Calculated properties

Task: estimate the PET-OMAD-S (machine-learned potential) result for Al3PAs2 (space group I-4m2).
Answer: volume 22.0 Å3/atom

Task: estimate the SevenNet-l3i5 (machine-learned potential) result for YCu4Al8 (space group I4/mmm) (+1% biaxial strain in the (100) plane).
Answer: energy relative to the unstrained structure 1.520 meV per atom and mean in-plane stress (negative in compression) 1.563 GPa

Q: What does r2SCAN give for MoWP2Br2 (space group P-6m2)?
A: The density of states N(E) averaged over approximately EF ± 0.2 eV is 0.913 states/eV per atom.

Q: What does HSE06@PBE give for Ga2AlN3 (space group Cm) (+4.5% biaxial strain in the (100) plane)?
A: The calculated band gap Eg is 3.09 eV.
Experiment gives Ga2AlN3 (alloy, P63mc) a band gap of 4.09 eV (film, photoluminescence peak).

Q: What does PBEsol give for an ultrathin sheet of WMoS4?
A: The average in-plane Young's modulus of the sheet is 119.7 N/m.

Task: estimate the HSE06@PBE result for Cd3F2Br4 (space group I4/mmm) (+1.6% biaxial strain in the (001) plane).
Answer: calculated band gap Eg 2.89 eV

Task: estimate the PBE result for Pt3PdGeSi3 (space group Pm) (-1.5% biaxial strain in the (010) plane).
Answer: volume 15.5 Å3/atom

Q: What does PET-MAD-S 1.6 (machine-learned potential) give for TaO2F (space group P42/mmc) (-2.4% biaxial strain in the (100) plane, other dimensions held)?
A: The energy relative to the unstrained structure is 33.51 meV per atom and the mean in-plane stress (negative in compression) is -16.00 GPa.

Q: What does PET-OMAD-S (machine-learned potential) give for TiW (space group Pm-3m) (+0.5% biaxial strain in the (001) plane)?
A: The volume is 15.5 Å3/atom.

Q: What does HSE06 give for RbTlTe (space group Pnma)?
A: The calculated smallest direct gap is 1.978 eV.

Q: What does PBE give for Mg7SeTe6 (space group R-3m)?
A: The volume is 25.8 Å3/atom.

Task: estimate the PBE result for TaWCo4 (space group F-43m).
Answer: magnetic moment 0.19 μ_B/atom

Task: estimate the PBEsol result for Co2Ni5 (space group Immm) (+1% uniaxial strain along [100]).
Answer: volume 10.4 Å3/atom

Task: estimate the CHGNet 0.3.0+D3(BJ) (machine-learned potential) result for trigonal tellurium (at 1.5 GPa) (remark: doubtful: it relaxed to a cell whose proportions differ from the given one's by over 8%; without LO-TO splitting).
Answer: top zone-centre optical mode 108 cm-1
As measured, Te (trigonal, P3121) at ambient pressure has a highest zone-centre phonon of 140 cm⁻¹ (300 K, Raman scattering).

Task: estimate the PET-OMAD-S+D3(BJ) (machine-learned potential) result for 3R-indium monoselenide (at 3 GPa).
Answer: volume 25.5 Å3/atom

Task: estimate the r2SCAN result for MgHgSe2 (space group R3m).
Answer: calculated band gap Eg 0.74 eV

Q: What does r2SCAN give for NaNiV2O7 (space group P2/c)?
A: The largest single-site spin moment (m_max) is 0.940 μ_B.

Task: estimate the PBEsol result for strontium orthoplumbate (space group Pbam) (-0.75% uniaxial strain along [100]).
Answer: energy relative to the unstrained structure 0.474 meV per atom and applied uniaxial stress (σ > 0 for tension) -1.141 GPa

Q: What does WC give for Ru2Co2NiSi10 (space group R3m) (+3% biaxial strain in the (0001) plane)?
A: The density of states N(E) averaged over approximately EF ± 0.4 eV is 0.401 states/eV per atom.

Q: What does PBE give for CSi2 (space group C2/m)?
A: The ρ_calc is 2.803 g cm⁻³, the mean nearest-neighbor separation is 1.821 Å, the a-axis length is 11.30 Å, the b-axis lattice constant is 3.239 Å, the c-axis lattice parameter is 4.898 Å and the angle between the a and c axes of the conventional cell is 115.7 deg.

Q: What does PET-OMat-S (machine-learned potential) give for Hg4S2SeTe (space group P1) (Cm order with 54% unlike pairs)?
A: The ΔE relative to the Cm ordered structure (46% unlike pairs) is -7.415 meV per atom.

Q: What does HSE06 give for Sr2CaTi3O9 (space group P4/mmm) (at 6 GPa)?
A: The calculated band gap Eg is 3.40 eV.

Q: What does r2SCAN give for Sr2OCl2 (space group Cmmm) (on the lattice of Sr2OBr2)?
A: The mean nearest-neighbor separation is 2.766 Å and the Cl-site bond length averaged over the 12 nearest neighbours is 3.427 Å.

Task: estimate the PBEsol result for PdPt3SiGe3 (space group Pm).
Answer: volume 15.8 Å3/atom

Q: What does LDA give for CoAuTl3 (space group P3m1)?
A: The density of states N(E) averaged over approximately EF ± 0.2 eV is 0.414 states/eV per atom.

Task: estimate the optB88-vdW result for NbSiC2 (space group P3m1) (P3m1 order with 25% unlike pairs) (remark: doubtful: it includes the strain energy of another functional's geometry).
Answer: formation enthalpy -0.01 eV atom⁻¹

Task: estimate the PET-MAD-S 1.6+D3(BJ) (machine-learned potential) result for Tl2Ga2Se3Te (space group P3m1) (+2.4% uniaxial strain along [11-20]).
Answer: energy relative to the unstrained structure 2.621 meV per atom and applied uniaxial stress (σ > 0 for tension) 1.216 GPa

Q: What does PBEsol give for ScVZn2 (space group P4/mmm) (spins alternating (001) planes)?
A: The density of states N(E) averaged over approximately EF ± 0.4 eV is 0.908 states/eV per atom, the largest single-site spin moment (m_max) is 1.116 μ_B and the relative energy vs. FM start is 6.46 meV per V atom.

Q: What does PBE give for CuBiOTe (space group P4/nmm) (-1% biaxial strain in the (001) plane) (remark: doubtful)?
A: The density of states N(E) averaged over approximately EF ± 0.2 eV is 0.095 states/eV per atom.

Q: What does rigid-ion Morse (force field) give for Al2GeO5 (space group Pnma)?
A: The Hill shear modulus is 77.50 GPa, the Hill-averaged Young's modulus is 200.7 GPa, the VRH Poisson's ratio is 0.295, the polycrystalline P-wave velocity is 8.126 km/s, the transverse acoustic velocity vT in polycrystalline form is 4.384 km/s and the Debye temperature ΘD from the average sound velocity is 662.5 K.

Task: estimate the PBEsol result for cubic potassium bismuthide (remark: without LO-TO splitting).
Answer: top zone-centre optical mode 112 cm-1

Q: What does PBEsol give for anatase HfO2 (space group I41/amd) (remark: doubtful: it includes the strain energy of another functional's geometry)?
A: The formation enthalpy is -3.64 eV atom⁻¹.
Experiment gives HfO2 (phase not stated) a formation enthalpy of -1113 kJ/mol, or -3.8458 eV/atom (298 K).